DFT results

* t-HfO<sub>2</sub> (110) slab in vacuum (P42/nmc, 6 cation layers), indexed in a 3.6 × 3.6 × 5.2 Å basis, double-sided HF adsorption, 2 per side per 26 Å² cell: r2SCAN on r2SCAN+rVV10 geometries (remark: not checked against measurements; it may have no barrier to the lower form; only metastable) surface energy (mean of both faces, relative to the crystal and free HF at 0 K) -1.13 J m⁻², E<sub>form</sub> from bulk monoclinic P21/c and free molecular HF at 0 K -158.7 meV per cation
* a free-standing (100) film of 6 cation layers cut from monoclinic (P21/c) Hf0.5Zr0.5O2, Hf and Zr in alternate planes, with 1 × (O added as a peroxide) on each face per 27 Å² cell: PBEsol on r2SCAN+rVV10 geometries (remark: not checked against measurements) surface energy (mean of both faces, relative to the crystal and free O2 at 0 K) 1.87 J m⁻², E<sub>form</sub> from bulk monoclinic P21/c and free molecular O<sub>2</sub> at 0 K 534.9 meV per cation, energy of the peroxide-bearing film minus that of the bare film and the O<sub>2</sub> consumed, per added O 0.303 eV, absolute vacuum-level difference between the two surfaces 0.87 eV
* Rh<sub>2</sub>Si(111) (Pnma, orthorhombic), outer planes as cut: Rh/Rh/Si/Si at depths of 0.0/0.2/0.3/0.5 Å, axes: 5.5 × 3.9 × 7.4 Å: RPBE//rev-vdW-DF2 (remark: not checked against measurements) surface energy (at mid-range chemical potentials) 2.00 J m⁻²
* t-ZrO<sub>2</sub> (100) slab in vacuum (P42/nmc, 8 cation layers), indices based on a 3.6 × 3.6 × 5.2 Å unit cell, 1×2 in-plane supercell, no adsorbates: r2SCAN on r2SCAN+rVV10 geometries (remark: not checked against measurements; it may have no barrier to the lower form; only metastable) surface energy (mean of both faces) 1.56 J m⁻², energy with respect to the bulk monoclinic (P21/c) phase 534.7 meV per cation, absolute vacuum-level difference between the two surfaces 0.42 eV
* VSi<sub>2</sub>(20-21) (P6<sub>2</sub>22, hexagonal), outer planes as cut: VSi2/Si/VSi/VSi2 at depths of 0.0/0.6/0.7/1.3 Å: r2SCAN+rVV10//rev-vdW-DF2 (remark: not checked against measurements) surface energy 2.62 J m⁻²
* Pt(557) (Fm-3m, cubic), unreconstructed (111) vicinal: r2SCAN+rVV10 on rescaled PBEsol geometries (remark: not checked against measurements; run without spin, though a magnetic state lies lower) surface energy 2.14 J m⁻²; vs observed: Pt (Fm-3m): mean surface energy = 2.49 J/m² (by extrapolating the liquid's surface tension to 0 K)
* NiSi<sub>2</sub>(113), unreconstructed fluorite lattice, miscut from (111), terraces capped by a whole Si-Ni-Si triple layer, third most favourable edge in PBEsol with chemical potentials halfway between their limits, 4-coordinate Ni as the most undercoordinated atom, 1 Si atom missing per repeat compared with the bulk and terraces: LDA on rescaled PBEsol geometries (remark: not checked against measurements) surface energy (chemical potentials midway between the pure elements' limits) 1.87 J m⁻²
* free-standing (11-20) film of 4 cation layers cut from hexagonal (P-3m1) La2O3, indices defined for lattice constants 3.9, 3.9, 6.1 Å, nothing adsorbed: one-shot HSE06 on r2SCAN+rVV10 orbitals and geometries (remark: not checked against measurements) surface energy (mean of both faces) 1.02 J m⁻², energy relative to the bulk hexagonal (P-3m1) phase 658.6 meV per cation